{"formula": "Zr3CN2", "sg": "I4/mmm", "xc": "optB88-vdW", "remark": "doubtful: it includes the strain energy of another functional's geometry", "enthalpy of formation [eV/atom]": -1.74}
{"formula": "TaMoN", "sg": "P3m1", "xc": "DFT-PBEsol", "Debye temperature from elastic wave velocities [K]": 407.8}
{"formula": "alpha2-Ti3Al", "xc": "EAM (force field)", "volume per atom [Å³ per atom]": 17.8, "experiment": "volume 16.72 Å³/atom (300 K, diffraction)"}
{"formula": "θ-TaN", "case": "+2.25% uniaxial strain along [1-100], other dimensions held", "xc": "DFT-PBE", "electronic density of states near the Fermi level (within about 0.2 eV) [states/eV per atom]": 0.031, "E(ε) − E(0) [meV/atom]": 10.53, "uniaxial stress σ (positive in tension) [GPa]": 13.45}
{"formula": "K4CdAs2", "sg": "R-3m", "xc": "PBE0@PBE", "theoretical minimum direct band gap [eV]": 1.945}
{"formula": "CaF2", "sg": "Fm-3m", "xc": "DFT-PBEsol", "mass per unit volume [g/cc]": 3.245, "average nearest-neighbor distance ⟨dNN⟩ [angstrom]": 2.350, "a-axis lattice constant [angstrom]": 5.427, "Ca-site bond length averaged over the 8 nearest neighbours [angstrom]": 2.350, "experiment": "density 3.18 g/cm³ (natural), a = 5.463 Å"}
{"formula": "NbSb2", "sg": "C2/m", "xc": "optB88-vdW", "electronic density of states near the Fermi level (within about 0.2 eV) [states/eV per atom]": 0.147}
{"formula": "O3-LiCoO2", "xc": "DFT-PBEsol", "C33 [GPa]": 225.6, "C44 [GPa]": 63.05, "polycrystalline Poisson's ratio ν (Hill average)": 0.259, "longitudinal sound speed in the polycrystalline material [km/s]": 7.415, "transverse acoustic velocity vT in polycrystalline form [km/s]": 4.230, "Debye temperature from elastic wave velocities [K]": 703.0, "experiment": "Poisson's ratio 0.24 (pulse-echo ultrasound), longitudinal speed of sound 6.961 km/s (polycrystal, 95% dense, ultrasonic pulse-echo), transverse speed of sound 4.088 km/s (polycrystal, 95% dense, ultrasonic pulse-echo)"}
{"formula": "LiScS2", "sg": "R-3m", "xc": "DFT-HSE06", "theoretical minimum direct band gap [eV]": 3.665}
{"formula": "BeTe", "sg": "F-43m", "case": "at 6 GPa", "xc": "PBEsol+SOC", "theoretical minimum direct band gap [eV]": 3.131, "experiment": "BeTe (zinc blende, F-43m) at ambient pressure: smallest direct gap 4.1 eV (300 K, optical reflection)"}
{"formula": "HfNbCN", "sg": "P3m1", "xc": "DFT-r2SCAN", "phonon contribution to the basal-plane electrical resistivity at room temperature [μΩ cm]": 32.65, "300 K lattice-scattering resistivity along c [μΩ cm]": 18.16, "electron-phonon coupling constant λ": 0.291, "mean free path of electrons at room temperature [nm]": 15.01}
{"formula": "rock-salt NaF", "sg": "Fm-3m", "case": "-2% uniaxial strain along [110]", "xc": "PET-OMat-S+D3(BJ) (machine-learned potential)", "volume per atom [Å³ per atom]": 12.2, "experiment": "unstrained NaF (Fm-3m): volume 12.49 Å³/atom (341 K, diffraction)"}